DFT results

Within GGA-PBEsol, trigonal GaSc₂N₃ (P3̄m1) (-1.6% strain applied along the [112̄0] axis) is found to have a mean transverse normal strain of 0.439 %.

Within GGA-PBEsol, ScYAl2O6 (P-3m1) is found to have a ΔE_f of -3.31 eV atom⁻¹.

Within SevenNet-l3i5+D3(BJ) (machine-learned potential), monoclinic InScY₆N₈ (C2/m) is found to have a VRH shear modulus G of 101.8 GPa and a polycrystalline Young's modulus (Hill) of 254.3 GPa.

Within GGA-PBEsol, a two-dimensional (2D) nanosheet of vanadium disulfide (VS₂) (cell parameters taken from NbS₂) is found to have a magnetic moment of 0.27 μB/atom.

Rh2O3(II)-type gallium(III) oxide was studied in r²SCAN, where its crystal density equals 6.586 g cm⁻³, its mean nearest-neighbour (NN) spacing equals 1.941 angstrom, its unit-cell parameter a equals 7.363 angstrom, its cell parameter along the b axis equals 5.011 angstrom, its lattice parameter c equals 5.124 angstrom and its average of the 6 shortest interatomic distances from the Ga site equals 2.012 angstrom. Experiment gives Ga2O3 (corundum, R-3c) a density of 6.44 g/cm³ (calculated from unit cell).

orthorhombic bismuth thiophosphate (BiPS₄) (Cmcm) was studied in GGA-PBEsol, where its volume equals 24.6 Å^3/atom. In experiments on BiPS4 (Ibca), the volume is 24.13 Å³/atom (diffraction).

Within GGA-PBEsol, WMoPdSi3 (Amm2) is found to have a DOS near E_F (about ±0.2 eV) of 0.742 states/eV per atom.

monoclinic GaInYSb₃ (C2/m) was studied in LAK, where its DOS near E_F (about ±0.4 eV) equals 0.453 states/eV per atom.

Within GGA-PBEsol, a two-dimensional (2D) nanosheet of GaInS₂ (uniaxial strain ε_xx = +0.5%, x ∥ shortest lattice vector) is found to have an EA of 4.44 eV.

cubic CuYK₂I₆ (Fm3̄m) was studied in GGA-PBEsol, where its unit-cell parameter a equals 11.54 angstrom, its crystal density equals 4.292 g cm⁻³ and its mean nearest-neighbour (NN) spacing equals 3.068 angstrom.

NbWS4 (P-6m2) was studied in PBE+D3(BJ), where its unit-cell parameter a equals 3.227 angstrom, its lattice parameter c equals 12.01 angstrom, its crystal density equals 6.212 g cm⁻³, its mean nearest-neighbour (NN) spacing equals 2.436 angstrom, its d_min(W–first shell) equals 2.421 angstrom and its longest W bond length in the first coordination shell equals 2.421 angstrom.

cubic NiCu₃ (Pm3̄m) was studied in SevenNet-0 (machine-learned potential), where its bulk modulus B_0 equals 151 GPa.

diamond-cubic germanium was studied in GFN1-xTB (tight binding), where its volume equals 24.4 Å^3/atom. In the lab, Ge (Fd-3m) shows a volume of 22.63 Å³/atom (298 K, diffraction).

Within DFT-LDA, trigonal PtRb₂C₂ (P3̄m1) is found to have a computed VBM–CBM gap of 1.03 eV.

Within rev-vdW-DF2, rhombohedral SnGe₄STe₄ (R3m) is found to have a unit-cell parameter a of 4.192 angstrom, a lattice parameter c of 53.30 angstrom, a crystal density of 5.846 g cm⁻³ and a mean nearest-neighbour (NN) spacing of 2.833 angstrom.

Within DFT-LDA, orthorhombic SnSiO₄ (Cmmm) is found to have a volume of 9.6 Å^3/atom.

Within GGA-PBE, cubic HfO2 (Fm-3m) is found to have a computed lowest direct bandgap of 4.085 eV. Measurements on HfO2 (phase not stated) find a smallest direct gap of 5.9 eV.

Within GW (G0W0 from PBE), hexagonal lithium iodide (-0.75% equibiaxial strain in (0001)) is found to have a computed VBM–CBM gap of 6.42 eV. In the lab, LiI (P63mc) shows an optical gap of 6.12 eV (film, exciton spectrum).

A two-dimensional (2D) nanosheet of iron(III) chloride (FeCl₃) was studied in r²SCAN, where its magnetic moment equals 0.00 μB/atom.

TaWS2Se2 (P3m1) was studied in DFT-LDA, where its DOS near E_F (about ±0.2 eV) equals 0.438 states/eV per atom.

NaLiBa6N2 (P-6m2) was studied in MACE-MPA-0 (machine-learned potential), where its bulk modulus B_0 equals 10 GPa.

Within MS2, a two-dimensional (2D) nanosheet of Bi₂Br₂ClI₃ (remark: doubtful) is found to have an ionization potential of 6.98 eV.

Within DFT-LDA, Ni2Ge (P63/mmc) (on the lattice of Ni2In) is found to have a computed VBM–CBM gap of 0.00 eV.

NaYO2 (I41/amd) (on the lattice of NaLuO2) was studied in GGA-PBE (remark: without LO-TO splitting), where its highest-frequency Γ mode without LO–TO splitting equals 429 cm^-1.